CrGa (R-3m): theory against experiment

Volume: calculated: DFT-PBEsol 13.41 Å³/atom; DFT (r2SCAN) 14.91 Å³/atom | expt.: 13.78 Å³/atom (diffraction)